Computed values

Mn2CoCuGe2 (P-6m2, no. 187)
functional: DFT-PBEsol
mean atomic volume: 12.2 Å³ per atom

BAlNSb (Pmm2, no. 25), 6 GPa
functional: PET-MAD-S 1.6 (machine-learned potential)
mean atomic volume: 13.8 Å³ per atom

CdI2-type magnesium bromide (P-3m1, no. 164), under biaxial strain of +1% in the (0001) plane
functional: PBE+D3(BJ)
mean atomic volume: 26.7 Å³ per atom

Fe (iron) (Fm-3m, no. 225)
functional: optB88-vdW
remark: doubtful
mean atomic volume: 10.2 Å³ per atom
observed: volume 11.58 Å³/atom (diffraction)

NiHfF6 (Fm-3m, no. 225)
functional: DFT-PBE
mean atomic volume: 16.3 Å³ per atom

HfSSe (P3m1, no. 156), P3m1 site ordering, fraction of unlike pairs = 50%
functional: PBE+D3(BJ)
mean atomic volume: 22.9 Å³ per atom

Li3Ni3AgO8 (R-3m, no. 166), 15 GPa
functional: DFT-PBEsol
mean atomic volume: 8.2 Å³ per atom

Ba2TiSnO6 (Pmm2, no. 25)
functional: DFT-PBEsol
mean atomic volume: 13.5 Å³ per atom

Bi2AuCuS4 (Pm, no. 6), under biaxial strain of -0.75% in the (001) plane
functional: MACE-MPA-0 (machine-learned potential)
mean atomic volume: 23.3 Å³ per atom

wurtzite gallium phosphide (P63mc, no. 186)
functional: rVV10
mean atomic volume: 21.0 Å³ per atom
observed: GaP (F-43m): volume 20.24 Å³/atom (diffraction)

ordered Mo0.5W0.5 (Cmm2, no. 35)
functional: MACE-MPA-0 (machine-learned potential)
mean atomic volume: 15.9 Å³ per atom

δ2-molybdenum mononitride, under biaxial strain of +1.5% in the (11-20) plane
functional: DFT-PBEsol
mean atomic volume: 10.0 Å³ per atom
observed: unstrained MoN (P63mc): volume 10.01 Å³/atom (diffraction)

Sn3As4 (P63/m)
functional: PET-MAD-S 1.6 (machine-learned potential)
mean atomic volume: 33.0 Å³ per atom

Mg2ZnO3 (C2/m, no. 12), under biaxial strain of -3% in the (001) plane
functional: SevenNet-0 (machine-learned potential)
mean atomic volume: 9.5 Å³ per atom

CuMnSb (I-4m2), +3% uniaxial strain along [110]
functional: SevenNet-0 (machine-learned potential)
mean atomic volume: 19.1 Å³ per atom

MgTe2 (P63/mmc)
functional: DFT (LDA)
mean atomic volume: 32.4 Å³ per atom
observed: MgTe2 (Pa-3): volume 28.89 Å³/atom (diffraction)

ordered Cd0.5Hg0.5Te (P3m1, no. 156)
functional: Stillinger-Weber (force field)
mean atomic volume: 33.8 Å³ per atom

cubic germanium selenide
functional: SevenNet-0 (machine-learned potential)
mean atomic volume: 23.2 Å³ per atom
observed: GeSe (Pnma): volume 22.91 Å³/atom (diffraction)

CsRbHfF6 (P3m1, no. 156)
functional: DFT-PBE
mean atomic volume: 19.8 Å³ per atom

B20 iron monosilicide
functional: DFT-PBEsol
mean atomic volume: 10.7 Å³ per atom

β-silicon tetrabromide, uniaxial [001] strain of -0.75%
functional: PET-MAD-S 1.6+D3(BJ) (machine-learned potential)
mean atomic volume: 33.1 Å³ per atom
observed: unstrained SiBr4 (P21/c): volume 33.91 Å³/atom (147 K, diffraction)

LaSc (P4/mmm, no. 123), under biaxial strain of -2% in the (001) plane
functional: PET-OMat-S (machine-learned potential)
mean atomic volume: 30.0 Å³ per atom

CuWO4 (copper tungstate) (P-1, no. 2)
functional: MACE-MPA-0 (machine-learned potential)
mean atomic volume: 11.9 Å³ per atom
observed: volume 11.10 Å³/atom (diffraction)

K3BaSe2I (P4/mmm, no. 123)
functional: rev-vdW-DF2
mean atomic volume: 43.6 Å³ per atom

Mg2Cd2Zn3O7 (R3m, no. 160)
functional: SevenNet-0 (machine-learned potential)
mean atomic volume: 13.6 Å³ per atom

SbAgSn2Al2 (P-6m2, no. 187), 3 GPa
functional: DFT-PBE
mean atomic volume: 22.0 Å³ per atom

AlW6 (Fmmm, no. 69)
functional: EAM (force field)
mean atomic volume: 16.2 Å³ per atom

RuB4 (Pnnm)
functional: PET-OMAD-S (machine-learned potential)
mean atomic volume: 8.1 Å³ per atom

SnGe3Si8 (P3m1, no. 156)
functional: GFN1-xTB (tight binding)
mean atomic volume: 23.2 Å³ per atom

PbSi6C7 (R3m, no. 160), under biaxial strain of -1% in the (0001) plane
functional: PET-MAD-S 1.6 (machine-learned potential)
mean atomic volume: 11.2 Å³ per atom

SrLiSn (P63/mmc, no. 194), under biaxial strain of +1% in the (0001) plane
functional: MACE-MPA-0 (machine-learned potential)
mean atomic volume: 29.5 Å³ per atom

V3Pb4O13Se (R3m, no. 160)
functional: PBE+U
mean atomic volume: 12.9 Å³ per atom